Relaxed structures from a DFT study of Br on N's site in Si2CN4 (Aea2)

They can include metastable forms and reference structures, such as a clean host or a free molecule. Learned potentials proposed many of the starting structures, and made any amorphous part.

A periodic cell (BrC12N47Si24), relaxed in r2SCAN with forces of up to 0.21 eV/Å left:
84
Lattice="10.9346 0 0 5.4673 -6.963 -7.2743 5.4673 6.963 -7.2743" pbc="T T T"
C 16.407 0.032 -14.289
N 19.289 -1.171 -11.864
N 13.862 -1.145 -11.803
C 13.675 0.047 -11.831
C 19.063 0.012 -11.845
N 13.495 1.239 -11.793
N 18.841 1.191 -11.773
Si 13.131 -4.179 -9.673
Si 7.697 -4.145 -9.664
Si 15.868 -2.88 -9.662
Si 10.41 -2.785 -9.666
Si 16.951 2.72 -9.722
Si 11.423 2.862 -9.7
Si 14.189 4.09 -9.69
Si 8.706 4.162 -9.684
C 16.51 -0.104 -9.451
C 10.928 0.027 -9.48
N 16.798 1.06 -9.502
N 11.051 1.224 -9.525
N 10.805 -1.169 -9.38
N 16.249 -1.275 -9.336
N 15.613 3.462 -8.952
N 17.086 -3.86 -8.897
N 11.617 -3.786 -8.928
N 14.357 -3.229 -8.915
N 8.879 -3.115 -8.925
N 7.479 3.211 -8.926
N 12.922 3.204 -8.93
N 10.207 3.791 -8.916
N 16.478 5.51 -7.623
Si 14.167 -2.745 -7.273
Si 7.691 2.836 -7.254
Si 13.111 2.857 -7.259
Si 15.87 3.936 -7.333
Si 10.387 4.178 -7.252
Si 11.474 -4.122 -7.246
Si 5.965 -3.979 -7.19
Si 8.748 -2.776 -7.246
N 13.605 -1.159 -7.137
C 13.572 0.044 -7.08
C 8.25 0.032 -7.014
N 8.159 1.233 -7.03
N 13.524 1.245 -6.973
N 10.78 5.8 -7.024
N 11.101 -5.739 -6.943
N 8.345 -1.167 -6.934
N 13.001 -3.768 -6.506
N 7.518 -3.746 -6.507
N 10.261 -3.139 -6.506
N 15.729 -2.879 -6.531
N 6.161 3.107 -6.485
N 11.611 3.216 -6.495
N 8.871 3.84 -6.492
N 14.365 3.817 -6.517
Br 5.136 -5.833 -6.296
Si 7.651 -4.103 -4.827
Si 13.124 -4.139 -4.836
Si 10.402 -2.795 -4.823
Si 4.904 -2.717 -4.81
Si 6.008 2.846 -4.795
Si 11.476 2.834 -4.823
Si 8.737 4.185 -4.808
Si 14.205 4.173 -4.829
C 10.962 0.011 -4.58
N 11.13 1.204 -4.578
N 10.797 -1.182 -4.536
C 5.412 0.066 -4.473
N 5.635 1.247 -4.463
N 5.176 -1.11 -4.406
N 11.608 -3.782 -4.093
N 6.154 -3.667 -4.079
N 3.408 -3.184 -4.084
N 8.877 -3.145 -4.099
N 7.522 3.21 -4.065
N 12.985 3.208 -4.068
N 4.791 3.84 -4.079
N 10.247 3.78 -4.069
N 2.942 -1.162 -2.191
C 2.838 0.036 -2.216
C 8.242 -0.042 -2.17
N 7.994 1.139 -2.185
N 2.78 1.242 -2.192
N 8.487 -1.224 -2.105
C 11.333 -0.569 -1.062

A periodic cell (BrC12N47Si24, charge +1, atomic moments summing to 0.7 μB), relaxed in r2SCAN with forces of up to 0.36 eV/Å left:
84
Lattice="10.9346 0 0 5.4673 -6.963 -7.2743 5.4673 6.963 -7.2743" pbc="T T T"
C 16.411 0.005 -14.303
C 11.33 -0.394 -13.725
N 13.78 -1.211 -11.87
N 19.353 -1.177 -11.911
C 13.689 -0.01 -11.893
C 19.186 0.017 -11.891
N 13.592 1.192 -11.859
N 19.027 1.212 -11.821
Si 15.841 -2.705 -9.756
Si 13.17 -4.164 -9.714
Si 7.696 -4.083 -9.724
Si 10.467 -2.815 -9.721
Si 11.476 2.814 -9.701
Si 17 2.849 -9.715
Si 14.224 4.13 -9.697
Si 8.769 4.213 -9.697
N 10.803 -1.186 -9.466
N 15.949 -1.055 -9.496
C 10.947 0.01 -9.459
C 16.343 0.083 -9.482
N 11.084 1.206 -9.389
N 16.717 1.223 -9.399
N 11.678 -3.772 -8.952
N 17.177 -3.483 -8.977
N 8.963 -3.206 -8.967
N 7.553 3.244 -8.951
N 13.004 3.161 -8.962
N 10.285 3.828 -8.963
N 14.408 -3.237 -8.943
N 15.749 3.766 -8.942
Br 15.919 -5.862 -7.672
Si 11.507 -4.149 -7.28
Si 6.049 -3.799 -7.327
Si 8.798 -2.84 -7.295
Si 14.188 -2.787 -7.29
Si 7.743 2.753 -7.312
Si 13.131 2.807 -7.284
Si 15.913 3.897 -7.254
Si 10.416 4.159 -7.278
N 8.266 1.157 -7.156
N 13.681 -1.202 -7.092
C 8.289 -0.046 -7.111
C 13.611 0 -7.072
N 11.117 -5.766 -7.027
N 8.312 -1.25 -7.014
N 13.53 1.199 -6.993
N 10.765 5.778 -6.966
N 5.535 5.479 -6.764
N 7.546 -3.819 -6.541
N 13.034 -3.816 -6.53
N 10.294 -3.174 -6.523
N 15.737 -3.002 -6.508
N 6.196 2.935 -6.536
N 11.633 3.184 -6.535
N 14.383 3.747 -6.537
N 8.895 3.774 -6.542
Si 10.426 -2.796 -4.851
Si 11.489 2.839 -4.857
Si 8.743 4.144 -4.876
Si 14.246 4.153 -4.865
Si 7.694 -4.164 -4.842
Si 13.174 -4.135 -4.845
Si 4.967 -2.786 -4.8
Si 6.039 2.754 -4.822
N 10.771 -1.164 -4.593
C 10.935 0.031 -4.604
N 11.092 1.227 -4.551
C 5.517 -0.015 -4.461
N 5.429 -1.215 -4.435
N 5.611 1.184 -4.405
N 6.162 -3.835 -4.12
N 11.657 -3.755 -4.11
N 8.905 -3.17 -4.106
N 3.437 -3.137 -4.1
N 7.559 3.149 -4.116
N 13.018 3.198 -4.124
N 4.835 3.791 -4.129
N 10.274 3.835 -4.133
N 2.947 -1.115 -2.167
C 8.185 -0.034 -2.208
C 2.681 0.061 -2.174
N 8.013 1.156 -2.21
N 8.402 -1.215 -2.106
N 2.382 1.233 -2.114

A periodic cell (BrC12N47Si24, charge +2), relaxed in HSE06 with forces of up to 0.24 eV/Å left:
84
Lattice="10.9346 0 0 5.4673 -6.963 -7.2743 5.4673 6.963 -7.2743" pbc="T T T"
C 16.382 0.042 -14.374
C 10.751 -0.442 -13.711
Br 10.867 0.97 -12.692
N 19.306 -1.205 -12.03
N 13.82 -1.086 -11.929
C 19.011 -0.044 -11.936
C 13.809 0.113 -11.918
N 13.76 1.318 -11.877
N 18.779 1.128 -11.831
Si 16.957 2.79 -9.763
Si 7.707 -4.177 -9.723
Si 13.168 -4.119 -9.734
Si 10.435 -2.815 -9.745
Si 15.858 -2.761 -9.744
Si 11.472 2.83 -9.717
Si 8.718 4.12 -9.729
Si 14.216 4.205 -9.698
N 10.737 -1.173 -9.47
C 10.94 0.007 -9.49
C 16.437 -0.013 -9.457
N 11.134 1.192 -9.502
N 16.58 1.165 -9.537
N 16.3 -1.201 -9.315
N 11.661 -3.754 -8.98
N 17.109 -3.739 -8.973
N 8.936 -3.216 -8.98
N 14.377 -3.152 -8.967
N 7.513 3.153 -8.972
N 12.974 3.233 -8.988
N 15.706 3.681 -8.991
N 10.241 3.789 -8.988
Si 11.493 -4.135 -7.308
Si 6.145 -3.55 -7.332
Si 8.849 -2.762 -7.33
Si 14.167 -2.789 -7.303
Si 7.73 2.808 -7.302
Si 13.083 2.805 -7.323
Si 15.845 3.842 -7.33
Si 10.403 4.193 -7.317
N 8.326 -1.179 -7.128
C 8.272 0.022 -7.101
C 13.584 -0.014 -7.077
N 13.384 1.161 -7.127
N 16.226 5.588 -7.101
N 10.791 5.814 -7.098
N 11.03 -5.728 -7.049
N 13.776 -1.196 -6.978
N 8.2 1.213 -7.027
N 13.03 -3.84 -6.56
N 8.88 3.856 -6.563
N 7.586 -3.696 -6.534
N 10.321 -3.107 -6.549
N 15.724 -3.077 -6.521
N 6.191 3.075 -6.541
N 11.61 3.226 -6.549
N 14.363 3.667 -6.539
Si 13.116 -4.178 -4.877
Si 10.451 -2.721 -4.871
Si 11.447 2.87 -4.874
Si 14.198 4.107 -4.878
Si 8.737 4.231 -4.89
Si 7.77 -4.054 -4.839
Si 4.936 -2.775 -4.808
Si 6.037 2.806 -4.841
N 10.882 -1.115 -4.631
C 10.939 0.082 -4.625
N 10.995 1.278 -4.565
N 5.315 -1.181 -4.499
C 5.499 0.007 -4.536
N 5.687 1.186 -4.521
N 6.181 -3.807 -4.151
N 11.631 -3.733 -4.133
N 3.443 -3.26 -4.122
N 8.91 -3.01 -4.119
N 7.539 3.248 -4.127
N 12.976 3.175 -4.11
N 4.798 3.793 -4.149
N 10.258 3.89 -4.139
N 2.846 -1.216 -2.249
C 2.684 -0.03 -2.227
C 8.285 0.038 -2.159
N 2.504 1.156 -2.15
N 8.085 1.216 -2.228
N 8.504 -1.138 -2.026

A periodic cell (BrC12N47Si24, charge +1, net moment 1 μB), relaxed in HSE06 with forces of up to 0.27 eV/Å left:
84
Lattice="10.9346 0 0 5.4673 -6.963 -7.2743 5.4673 6.963 -7.2743" pbc="T T T"
C 16.39 0.013 -14.322
N 13.839 -1.174 -11.856
N 19.315 -1.176 -11.902
C 13.658 0.011 -11.889
C 19.101 0.004 -11.894
N 13.465 1.196 -11.882
N 18.913 1.187 -11.862
Si 7.684 -4.153 -9.707
Si 13.141 -4.163 -9.695
Si 10.417 -2.804 -9.708
Si 15.848 -2.824 -9.723
Si 11.433 2.835 -9.71
Si 16.946 2.758 -9.742
Si 8.691 4.14 -9.692
Si 14.198 4.135 -9.698
C 16.434 -0.051 -9.494
C 10.926 0.013 -9.475
N 16.648 1.12 -9.54
N 11.101 1.198 -9.473
N 10.75 -1.173 -9.431
N 16.231 -1.228 -9.395
N 11.632 -3.773 -8.953
N 17.092 -3.765 -8.95
N 8.905 -3.196 -8.959
N 12.933 3.234 -8.956
N 15.671 3.607 -8.962
N 10.208 3.783 -8.951
N 14.362 -3.2 -8.94
N 7.485 3.161 -8.938
Si 11.479 -4.146 -7.281
Si 6.019 -3.84 -7.275
Si 8.768 -2.822 -7.29
Si 14.147 -2.745 -7.295
Si 7.7 2.755 -7.275
Si 13.101 2.854 -7.29
Si 15.878 3.853 -7.301
Si 10.369 4.166 -7.28
N 5.632 5.453 -7.203
C 6.167 6.486 -7.177
N 13.666 -1.152 -7.092
C 8.272 -0.028 -7.069
C 13.588 0.044 -7.093
N 8.223 1.168 -7.075
N 11.123 -5.769 -7.007
N 8.323 -1.224 -7.014
N 13.505 1.237 -7.048
N 10.722 5.796 -7.038
Br 15.906 -5.817 -6.632
N 7.521 -3.771 -6.521
N 12.999 -3.779 -6.53
N 10.259 -3.182 -6.526
N 15.702 -2.971 -6.522
N 6.15 2.95 -6.506
N 11.606 3.22 -6.526
N 8.854 3.797 -6.527
N 14.365 3.777 -6.526
Si 13.116 -4.14 -4.855
Si 10.391 -2.796 -4.853
Si 11.469 2.826 -4.857
Si 8.725 4.156 -4.852
Si 7.654 -4.134 -4.832
Si 4.902 -2.754 -4.8
Si 6.013 2.773 -4.796
Si 14.211 4.154 -4.846
N 10.748 -1.17 -4.603
C 10.934 0.014 -4.626
N 11.121 1.198 -4.6
N 5.259 -1.162 -4.439
C 5.443 0.019 -4.438
N 5.623 1.198 -4.366
N 6.128 -3.756 -4.116
N 11.61 -3.762 -4.114
N 3.398 -3.191 -4.095
N 8.873 -3.164 -4.105
N 7.525 3.186 -4.091
N 12.982 3.198 -4.1
N 4.803 3.808 -4.12
N 10.24 3.778 -4.112
N 2.826 -1.2 -2.181
C 2.695 -0.009 -2.206
C 8.272 -0.007 -2.17
N 2.547 1.181 -2.173
N 8.039 1.168 -2.174
N 8.527 -1.18 -2.108

A periodic cell (BrC12N47Si24), relaxed in HSE06 with forces of up to 0.41 eV/Å left:
84
Lattice="10.9346 0 0 5.4673 -6.963 -7.2743 5.4673 6.963 -7.2743" pbc="T T T"
C 16.379 0.018 -14.338
N 19.357 -1.151 -11.872
C 13.682 -0.003 -11.853
C 19.082 0.017 -11.878
N 13.901 -1.181 -11.785
N 13.476 1.179 -11.847
N 18.799 1.18 -11.84
Si 7.658 -4.151 -9.707
Si 13.146 -4.126 -9.689
Si 10.398 -2.809 -9.705
Si 15.861 -2.811 -9.721
Si 11.438 2.836 -9.703
Si 16.922 2.801 -9.731
Si 8.69 4.129 -9.7
Si 14.191 4.159 -9.702
N 16.262 -1.196 -9.483
C 10.916 0.014 -9.465
C 16.405 -0.009 -9.523
N 16.551 1.177 -9.514
N 10.692 -1.164 -9.446
N 11.139 1.193 -9.431
N 8.896 -3.219 -8.953
N 12.939 3.246 -8.951
N 11.634 -3.743 -8.948
N 17.092 -3.737 -8.946
N 14.361 -3.151 -8.937
N 7.481 3.154 -8.937
N 15.679 3.698 -8.95
N 10.204 3.777 -8.945
Si 11.475 -4.13 -7.281
Si 5.917 -3.952 -7.263
Si 8.709 -2.871 -7.282
Si 14.162 -2.71 -7.279
Si 7.689 2.726 -7.275
Si 13.124 2.893 -7.282
Si 15.92 3.919 -7.277
Si 10.357 4.166 -7.277
N 13.625 -1.115 -7.121
C 8.254 -0.061 -7.084
C 13.59 0.082 -7.091
N 8.237 1.138 -7.105
N 5.853 5.396 -7.073
N 11.155 -5.771 -7.042
N 8.281 -1.258 -7.017
N 13.544 1.279 -7.016
N 10.676 5.806 -7.041
C 6.781 6.102 -7.014
Br 15.766 -5.791 -6.882
N 7.467 -3.823 -6.53
N 12.982 -3.732 -6.526
N 10.222 -3.207 -6.528
N 15.726 -2.855 -6.531
N 6.129 2.874 -6.517
N 11.616 3.243 -6.527
N 8.85 3.767 -6.516
N 14.379 3.837 -6.532
Si 13.11 -4.132 -4.862
Si 10.367 -2.804 -4.863
Si 11.475 2.833 -4.863
Si 7.638 -4.161 -4.845
Si 4.91 -2.761 -4.812
Si 6.002 2.754 -4.8
Si 8.724 4.15 -4.844
Si 14.216 4.176 -4.845
N 10.682 -1.159 -4.65
C 10.922 0.015 -4.665
N 11.162 1.189 -4.641
C 5.444 -0.001 -4.378
N 5.25 -1.18 -4.342
N 5.635 1.18 -4.333
N 6.125 -3.776 -4.111
N 11.609 -3.728 -4.107
N 3.409 -3.215 -4.096
N 8.859 -3.176 -4.105
N 7.51 3.189 -4.093
N 12.981 3.215 -4.105
N 4.796 3.792 -4.115
N 10.235 3.756 -4.106
N 2.833 -1.203 -2.255
N 8.467 -1.156 -2.155
C 2.674 -0.015 -2.247
C 8.246 0.023 -2.195
N 2.511 1.172 -2.213
N 8.029 1.201 -2.19

A periodic cell (BrC12N47Si24, charge +2), relaxed in DD-RSH-CAM with forces of up to 0.12 eV/Å left:
84
Lattice="10.9346 0 0 5.4673 -6.963 -7.2743 5.4673 6.963 -7.2743" pbc="T T T"
C 16.403 0.026 -14.382
C 10.736 -0.448 -13.775
Br 10.851 0.967 -12.788
N 19.32 -1.196 -12.016
C 13.798 0.097 -11.95
N 13.869 -1.092 -11.933
C 19.032 -0.038 -11.946
N 18.806 1.13 -11.87
N 13.695 1.29 -11.946
Si 7.706 -4.156 -9.704
Si 13.169 -4.134 -9.716
Si 10.444 -2.813 -9.731
Si 15.846 -2.758 -9.739
Si 11.464 2.83 -9.711
Si 16.964 2.8 -9.741
Si 8.724 4.148 -9.712
Si 14.208 4.184 -9.69
N 10.746 -1.165 -9.513
C 10.945 0.009 -9.526
C 16.427 0.005 -9.489
N 11.14 1.186 -9.533
N 16.661 1.165 -9.525
N 16.199 -1.164 -9.393
N 11.671 -3.742 -8.957
N 8.951 -3.222 -8.959
N 12.955 3.241 -8.964
N 15.686 3.652 -8.966
N 10.231 3.772 -8.963
N 17.13 -3.663 -8.945
N 14.388 -3.188 -8.945
N 7.502 3.212 -8.948
Si 11.506 -4.148 -7.293
Si 6.145 -3.495 -7.312
Si 8.869 -2.757 -7.316
Si 14.164 -2.782 -7.296
Si 7.719 2.815 -7.293
Si 13.07 2.801 -7.306
Si 15.827 3.813 -7.308
Si 10.397 4.187 -7.297
N 11.119 -5.761 -7.075
N 8.439 -1.152 -7.142
C 8.303 0.033 -7.129
C 13.571 -0.01 -7.112
N 8.155 1.209 -7.08
N 13.353 1.156 -7.134
N 16.171 5.547 -7.089
N 10.749 5.814 -7.096
N 13.782 -1.181 -7.048
N 13.024 -3.806 -6.532
N 7.575 -3.632 -6.509
N 10.312 -3.163 -6.521
N 15.717 -3.053 -6.502
N 6.188 3.08 -6.521
N 11.61 3.237 -6.524
N 14.354 3.641 -6.511
N 8.883 3.829 -6.54
Si 13.128 -4.169 -4.859
Si 10.451 -2.747 -4.854
Si 11.453 2.855 -4.858
Si 14.194 4.11 -4.857
Si 8.736 4.213 -4.875
Si 7.758 -4.06 -4.832
Si 4.933 -2.758 -4.789
Si 6.035 2.805 -4.826
N 10.816 -1.125 -4.649
C 10.95 0.057 -4.647
N 11.081 1.24 -4.6
N 5.297 -1.162 -4.502
C 5.502 0.014 -4.537
N 5.713 1.181 -4.526
N 6.181 -3.783 -4.137
N 11.648 -3.726 -4.107
N 3.447 -3.247 -4.1
N 8.926 -3.075 -4.095
N 12.966 3.199 -4.084
N 7.525 3.257 -4.101
N 4.788 3.772 -4.126
N 10.241 3.834 -4.115
N 2.9 -1.174 -2.253
C 2.687 -0.004 -2.228
C 8.275 0.024 -2.193
N 2.455 1.167 -2.152
N 8.057 1.193 -2.235
N 8.511 -1.144 -2.092

A periodic cell (BrC12N47Si24, charge +1, net moment 1 μB), relaxed in DD-RSH-CAM with forces of up to 0.18 eV/Å left:
84
Lattice="10.9346 0 0 5.4673 -6.963 -7.2743 5.4673 6.963 -7.2743" pbc="T T T"
C 16.393 0.01 -14.345
N 13.857 -1.158 -11.888
N 19.349 -1.171 -11.94
C 13.655 0.016 -11.922
C 19.112 -0.002 -11.921
N 13.439 1.19 -11.927
N 18.9 1.17 -11.887
Si 13.148 -4.163 -9.683
Si 7.688 -4.145 -9.692
Si 10.425 -2.809 -9.698
Si 15.844 -2.814 -9.711
Si 11.43 2.833 -9.698
Si 16.944 2.764 -9.725
Si 8.695 4.143 -9.676
Si 14.194 4.13 -9.683
N 10.732 -1.166 -9.465
C 10.928 0.01 -9.501
C 16.422 -0.037 -9.51
N 16.67 1.121 -9.547
N 11.123 1.186 -9.498
N 16.18 -1.2 -9.428
N 11.649 -3.755 -8.932
N 17.114 -3.705 -8.932
N 8.925 -3.216 -8.936
N 14.372 -3.215 -8.918
N 7.476 3.186 -8.921
N 12.923 3.242 -8.936
N 15.656 3.584 -8.94
N 10.202 3.764 -8.926
Si 11.486 -4.152 -7.268
Si 6.037 -3.78 -7.263
Si 8.792 -2.813 -7.277
Si 14.15 -2.749 -7.28
Si 7.7 2.763 -7.266
Si 13.085 2.842 -7.277
Si 15.867 3.819 -7.283
Si 10.368 4.166 -7.262
N 5.571 5.433 -7.191
C 6.121 6.447 -7.182
N 13.691 -1.15 -7.112
C 8.283 -0.019 -7.094
C 13.573 0.034 -7.112
N 8.186 1.165 -7.098
N 13.447 1.215 -7.073
N 10.702 5.804 -7.062
N 11.149 -5.783 -7.036
N 8.383 -1.205 -7.049
Br 5.014 -5.798 -6.66
N 12.996 -3.768 -6.511
N 7.526 -3.713 -6.499
N 10.263 -3.207 -6.502
N 15.697 -2.974 -6.501
N 6.161 2.964 -6.488
N 11.608 3.236 -6.503
N 14.363 3.726 -6.508
N 8.862 3.783 -6.506
Si 7.661 -4.124 -4.825
Si 13.126 -4.145 -4.843
Si 4.904 -2.758 -4.784
Si 10.401 -2.804 -4.837
Si 6.012 2.777 -4.785
Si 11.464 2.826 -4.841
Si 14.206 4.143 -4.839
Si 8.722 4.157 -4.838
N 10.726 -1.163 -4.628
C 10.934 0.011 -4.646
N 11.143 1.184 -4.623
N 5.232 -1.154 -4.46
C 5.448 0.015 -4.462
N 5.66 1.181 -4.403
N 6.145 -3.74 -4.095
N 11.631 -3.749 -4.09
N 3.412 -3.213 -4.068
N 8.891 -3.184 -4.081
N 7.511 3.209 -4.069
N 12.972 3.21 -4.079
N 4.784 3.778 -4.097
N 10.226 3.761 -4.09
N 2.857 -1.183 -2.195
C 2.689 -0.004 -2.213
C 8.265 -0.011 -2.191
N 2.503 1.175 -2.181
N 8.021 1.155 -2.197
N 8.528 -1.176 -2.135

A periodic cell (BrC12N47Si24), relaxed in DD-RSH-CAM:
84
Lattice="10.9346 0 0 5.4673 -6.963 -7.2743 5.4673 6.963 -7.2743" pbc="T T T"
C 16.383 0.016 -14.356
N 19.373 -1.153 -11.917
C 13.673 0.006 -11.891
C 19.097 0.008 -11.913
N 13.448 1.177 -11.894
N 18.814 1.164 -11.871
N 13.91 -1.162 -11.825
Si 7.662 -4.141 -9.688
Si 13.15 -4.134 -9.678
Si 10.41 -2.811 -9.696
Si 15.856 -2.8 -9.711
Si 11.432 2.836 -9.695
Si 16.926 2.8 -9.718
Si 8.689 4.142 -9.688
Si 14.188 4.152 -9.688
N 10.69 -1.158 -9.479
N 16.204 -1.173 -9.503
C 10.92 0.013 -9.496
C 16.4 -0.002 -9.536
N 11.148 1.183 -9.469
N 16.599 1.168 -9.526
N 11.647 -3.735 -8.926
N 17.111 -3.679 -8.929
N 8.917 -3.234 -8.934
N 14.37 -3.176 -8.92
N 7.472 3.187 -8.919
N 12.923 3.26 -8.933
N 15.661 3.656 -8.933
N 10.193 3.761 -8.926
Si 11.48 -4.138 -7.265
Si 5.936 -3.894 -7.253
Si 8.733 -2.854 -7.272
Si 14.161 -2.718 -7.269
Si 7.687 2.736 -7.265
Si 13.102 2.874 -7.272
Si 15.902 3.878 -7.264
Si 10.355 4.169 -7.264
N 11.168 -5.783 -7.063
N 8.359 -1.229 -7.05
N 13.638 -1.123 -7.14
C 8.282 -0.043 -7.108
C 13.561 0.064 -7.113
N 8.218 1.146 -7.127
N 5.785 5.367 -7.075
N 10.669 5.813 -7.062
N 13.472 1.249 -7.049
C 6.725 6.045 -7.03
Br 15.828 -5.782 -6.905
N 7.47 -3.756 -6.506
N 12.982 -3.732 -6.506
N 10.226 -3.227 -6.506
N 15.713 -2.857 -6.507
N 6.139 2.883 -6.496
N 11.612 3.257 -6.505
N 8.854 3.762 -6.501
N 14.374 3.774 -6.51
Si 7.638 -4.147 -4.835
Si 13.115 -4.141 -4.846
Si 4.903 -2.75 -4.794
Si 10.376 -2.805 -4.847
Si 6.008 2.756 -4.787
Si 11.468 2.832 -4.847
Si 8.722 4.157 -4.833
Si 14.213 4.161 -4.837
N 10.678 -1.153 -4.661
C 10.925 0.013 -4.673
N 11.17 1.18 -4.654
N 5.226 -1.162 -4.358
C 5.448 0.004 -4.394
N 5.669 1.171 -4.354
N 6.132 -3.748 -4.093
N 11.621 -3.721 -4.088
N 3.413 -3.227 -4.076
N 8.874 -3.194 -4.084
N 7.503 3.215 -4.071
N 12.968 3.226 -4.083
N 10.223 3.743 -4.086
N 4.783 3.767 -4.095
N 2.863 -1.181 -2.259
N 8.485 -1.155 -2.171
C 2.672 -0.005 -2.246
C 8.249 0.015 -2.208
N 2.477 1.171 -2.215
N 8.017 1.183 -2.208
